Computed values

formula & space group & system & method & remark & result & measured \\
\hline
U$_2$Ir$_2$Sn(100) slab & P4/mbm, #127 & 3.8 Å thick film & rVV10 & - & electronic density of states near the Fermi level (within about 0.2 eV) 1.911 states/eV per atom; near-E$_F$ spin polarization 55.24 %; largest single-site spin moment (m$_{max}$) 1.992 Bohr magnetons & - \\
LaAu2In2 & I4/mmm & (100) surface, 4.4 Å film & SOGGA & - & electronic density of states near the Fermi level (within about 0.2 eV) 1.162 states/eV per atom & - \\
CrPd$_3$Cu$_3$ & - & (0001) surface slab, roughly 11 angstroms thick, using the ordered phase's crystallographic axes, outermost chromium atoms replaced by manganese & r2SCAN & - & electronic density of states near the Fermi level (within about 0.2 eV) 0.465 states/eV per atom; near-E$_F$ spin polarization 43.35 %; largest single-site spin moment (m$_{max}$) 4.275 Bohr magnetons & - \\
LaNi2SnP & P4/nmm & (100) surface, 8.5 Å film & LDA & - & electronic density of states near the Fermi level (within about 0.2 eV) 0.733 states/eV per atom & - \\
PdNiSn(100) slab & P2$_1$/m, #11 & 7.7 Å thick film & SG4 & - & electronic density of states near the Fermi level (within about 0.2 eV) 0.646 states/eV per atom & - \\
ReFeP & - & (010) surface slab, ~8 Å thick, outermost Fe replaced by Cr & HSE06 & - & electronic density of states near the Fermi level (within about 0.2 eV) 0.241 states/eV per atom; near-E$_F$ spin polarization 33.90 %; largest single-site spin moment (m$_{max}$) 3.374 Bohr magnetons & - \\
Ti3Rh2Pt2 & C2/m & (001) surface, 18.8 Å film & PBEsol & - & electronic density of states near the Fermi level (within about 0.2 eV) 0.828 states/eV per atom & - \\
IrCuAl$_2$(110) slab & Cmme, #67 & 8.6 Å thick film & r2SCAN & - & electronic density of states near the Fermi level (within about 0.2 eV) 0.354 states/eV per atom & - \\
AuZn2Ga & P4/mmm & - & WC & - & electronic density of states near the Fermi level (within about 0.2 eV) 0.262 states/eV per atom; mean Fermi velocity ⟨v$_F$⟩ 10.14 10⁵ m/s & - \\
Ba$_2$Pd$_6$GaAs & R-3m, #166 & - & r2SCAN & - & electronic density of states near the Fermi level (within about 0.2 eV) 0.291 states/eV per atom & - \\
SrNiAl2 & R3m & (11-20) surface, 6.3 Å film & r²SCAN+rVV10 & - & electronic density of states near the Fermi level (within about 0.2 eV) 0.740 states/eV per atom & - \\
Ag2TeS & Cmc21 & (110) surface, 12.2 Å film & vdW-DF3-opt1 & - & electronic density of states near the Fermi level (within about 0.2 eV) 0.153 states/eV per atom & - \\
FeCo$_2$Ni$_2$(110) slab & I4mm, #107 & 7.0 Å thick film & PBEsol & - & electronic density of states near the Fermi level (within about 0.2 eV) 1.187 states/eV per atom; near-E$_F$ spin polarization -70.65 %; largest single-site spin moment (m$_{max}$) 2.936 Bohr magnetons & - \\
HfB & Cmcm & (001) surface, 11.2 Å film & r²SCAN+SOC & - & electronic density of states near the Fermi level (within about 0.2 eV) 0.513 states/eV per atom & - \\
double perovskite Ba$_2$YMoO$_6$ & - & - & r2SCAN & - & electronic density of states near the Fermi level (within about 0.2 eV) 0.375 states/eV per atom & - \\
Ni$_3$Cu$_2$Ga(100) slab & Cmmm, #65 & 7.3 Å thick film & r2SCAN & - & electronic density of states near the Fermi level (within about 0.2 eV) 0.712 states/eV per atom & - \\
Ta$_8$W(100) slab & I4/mmm, #139 & 14.7 Å thick film & r2SCAN & - & electronic density of states near the Fermi level (within about 0.2 eV) 0.801 states/eV per atom & - \\
ordered Mg$_{0.5}$Zn$_{1.5}$Rh(010) slab & P2$_1$/m, #11 & 6.0 Å thick film & r2SCAN & - & electronic density of states near the Fermi level (within about 0.2 eV) 0.389 states/eV per atom & - \\
CrAg$_8$(001) slab & I4/mmm, #139 & 4.1 Å thick film & PBEsol & doubtful & electronic density of states near the Fermi level (within about 0.2 eV) 0.371 states/eV per atom; near-E$_F$ spin polarization -34.22 % & - \\
Zr5Te4 & I4/m & - & HISS & - & electronic density of states near the Fermi level (within about 0.2 eV) 0.502 states/eV per atom & - \\
Cu$_2$Al & - & (001) surface slab, ~11 Å thick & HSE06 & - & electronic density of states near the Fermi level (within about 0.2 eV) 0.214 states/eV per atom & - \\
VCrFeSi & F-43m, #216 & - & BLYP & - & electronic density of states near the Fermi level (within about 0.2 eV) 0.762 states/eV per atom; mean Fermi velocity ⟨v$_F$⟩ 1.971 10⁵ m/s; near-E$_F$ spin polarization -60.89 %; largest single-site spin moment (m$_{max}$) 0.741 Bohr magnetons & - \\
Er1 Ge2 Ni2 & I4/mmm, No. 139 & - & MGGAC & - & electronic density of states near the Fermi level (within about 0.2 eV) 1.578 states/eV per atom; near-E$_F$ spin polarization -59.26 %; largest single-site spin moment (m$_{max}$) 2.691 Bohr magnetons & - \\
Sc$_2$HfNiCu$_2$Al$_3$(010) slab & Amm2, #38 & 17.9 Å thick film & mBEEF & - & electronic density of states near the Fermi level (within about 0.2 eV) 0.579 states/eV per atom & - \\
sodium titanium disulfide (NaTiS$_2$) & - & (11-20) surface slab, ~10 Å thick & TM & - & electronic density of states near the Fermi level (within about 0.2 eV) 0.430 states/eV per atom & - \\
TaPt$_2$Ni(100) slab & Pmmn, #59 & 11.0 Å thick film & PBEsol & - & electronic density of states near the Fermi level (within about 0.2 eV) 0.514 states/eV per atom & - \\
Sc$_3$Rh$_2$Pt & P4/mmm, #123 & - & HSE12 & doubtful & electronic density of states near the Fermi level (within about 0.2 eV) 0.387 states/eV per atom & - \\
Pd2AgSn4 & R-3m & - & HSE06 & doubtful & electronic density of states near the Fermi level (within about 0.2 eV) 0.321 states/eV per atom & - \\
CrRhAs & P-62m, #189 & - & PBEsol & not the ground state & electronic density of states near the Fermi level (within about 0.2 eV) 0.971 states/eV per atom; near-E$_F$ spin polarization 27.52 %; largest single-site spin moment (m$_{max}$) 3.120 Bohr magnetons & ordered moment = 2.21 μB (for Cr, 3.5 K, neutron powder diffraction) \\
Pb$_6$S$_5$(110) slab & C2/m, #12 & 11.8 Å thick film & N12 & - & electronic density of states near the Fermi level (within about 0.2 eV) 0.256 states/eV per atom & - \\
RhPd4Ni4 & - & (100) film, about 8 Å thick (on the ordered crystal's own axes), with Au for the outermost Ni & r2SCAN & - & electronic density of states near the Fermi level (within about 0.2 eV) 0.910 states/eV per atom; near-E$_F$ spin polarization -70.37 %; largest single-site spin moment (m$_{max}$) 1.071 Bohr magnetons & - \\
Ca$_3$ZnAl$_3$Sn$_2$(10-10) slab & P-62m, #189 & 18.8 Å thick film & PBEsol & - & electronic density of states near the Fermi level (within about 0.2 eV) 0.420 states/eV per atom & - \\